Computed values

| crystal | space group | case | functional | remark | result | experiment |
|---|---|---|---|---|---|---|
| Bi4 Cl1 I3 S4 | Pm | - | r2SCAN+D3(BJ) | - | mean electron mass 0.43 electron masses | - |
| Ga4 Se3 Te1 | Cm | two-dimensional structure, layer count 1 | PBE+D3(BJ) | doubtful | ionization potential 5.62 eV | - |
| In2 N3 Zr1 | Immm | - | PW91 | doubtful: it includes the strain energy of another functional's geometry | energy of mixing from ZrN and InN in the Fm-3m structure 178.6 meV/atom | - |
| Ga1 Sb1 | I-4m2 | - | DFT-PBE | - | theoretical band gap 0.00 eV | Ga1 Sb1 (zincblende, F-43m): band gap 0.81 eV (4 K) |